PBE run on C3Ta2Ti [P-3m1], -1.2% [0001] uniaxial strain finished: lattice constant a = 3.150 Å, lattice constant c = 7.571 Å, density = 11.38 g/cm³, mean distance to the nearest neighbour = 2.208 Å, shortest distance from Ti to its first shell of neighbours = 2.197 Å, longest distance from Ti to its first shell of neighbours = 2.197 Å
r²SCAN run on VTi3Si2Ge2 [Pm], +1.2% biaxial strain in the (010) plane finished: lattice constant a = 5.044 Å, lattice constant b = 3.625 Å, lattice constant c = 6.625 Å, density = 5.428 g/cm³, mean distance to the nearest neighbour = 2.502 Å, shortest distance from Ge to its first shell of neighbours = 2.540 Å
PBEsol run on AlAs2GdO6 [R3], external pressure of 7.5 GPa finished: lattice constant a = 5.564 Å, lattice constant c = 13.44 Å, density = 5.948 g/cm³, mean distance to the nearest neighbour = 1.905 Å, mean distance from the Gd site to its 3 nearest neighbours = 2.139 Å
PBE+D3(BJ) run on BiTeCl [P63mc], +1.6% biaxial strain in the (0001) plane finished: lattice constant a = 4.310 Å, lattice constant c = 12.23 Å, density = 6.283 g/cm³, mean distance to the nearest neighbour = 2.999 Å, shortest distance from Bi to its first shell of neighbours = 2.983 Å, longest distance from Bi to its first shell of neighbours = 3.031 Å; vs expt.: BiTeCl (hexagonal layered low-pressure phase, P63mc): a = 4.245, c = 12.399 Å (single crystal, single-crystal XRD)
PBE run on FeSi2 [P4/mmm] finished: lattice constant a = 2.703 Å, lattice constant c = 5.138 Å, density = 4.954 g/cm³, mean distance to the nearest neighbour = 2.349 Å, shortest distance from Fe to another atom = 2.369 Å; vs expt.: a = 2.69 Å (ζ, tP3), density = 4.99 g/cm³ (ferdisilicite (tetragonal))
PBE run on In2GaAl5N8 [P3m1] finished: lattice constant a = 3.241 Å, lattice constant c = 21.19 Å, density = 4.705 g/cm³, mean distance to the nearest neighbour = 1.934 Å, shortest distance from Ga to its first shell of neighbours = 1.947 Å, longest distance from Ga to its first shell of neighbours = 1.980 Å
r²SCAN run on CInNb2 MAX phase finished: lattice constant a = 3.182 Å, lattice constant c = 14.45 Å, density = 8.195 g/cm³, mean distance to the nearest neighbour = 2.402 Å; vs expt.: a = 3.17 Å (MAX phase), density = 8.3 g/cm³ (theoretical density from lattice parameters)
PBEsol run on ordered Hg0.5Zn0.5S [P3m1], ε_biax = +1% in the (11-20) plane finished: lattice constant a = 3.967 Å, lattice constant c = 6.644 Å, density = 6.115 g/cm³, mean distance to the nearest neighbour = 2.386 Å, shortest distance from Zn to its first shell of neighbours = 2.321 Å, longest distance from Zn to its first shell of neighbours = 2.397 Å
PBE run on As3MoTa [C2/m], +0.5% [100] uniaxial strain finished: lattice constant a = 13.56 Å, lattice constant b = 3.331 Å, lattice constant c = 9.795 Å, density = 9.075 g/cm³, mean distance to the nearest neighbour = 2.562 Å, shortest distance from Mo to its first shell of neighbours = 2.536 Å
PBE run on N7Nb4Ta3 [I4/mmm], ε_biax = -1% in the (001) plane finished: lattice constant a = 3.078 Å, lattice constant c = 31.58 Å, density = 11.24 g/cm³, mean distance to the nearest neighbour = 2.184 Å, shortest distance from Nb to its first shell of neighbours = 2.193 Å, longest distance from Nb to its first shell of neighbours = 2.374 Å
PBE+U run on Co6Gd5In11 [Cmmm] finished: lattice constant a = 14.61 Å, lattice constant b = 14.65 Å, lattice constant c = 4.340 Å
PBEsol run on AlP3Sc2 [P-6m2], external pressure of 10 GPa finished: lattice constant a = 3.539 Å, lattice constant c = 9.052 Å, density = 3.548 g/cm³, mean distance to the nearest neighbour = 2.526 Å, shortest distance from Sc to its first shell of neighbours = 2.552 Å, longest distance from Sc to its first shell of neighbours = 2.578 Å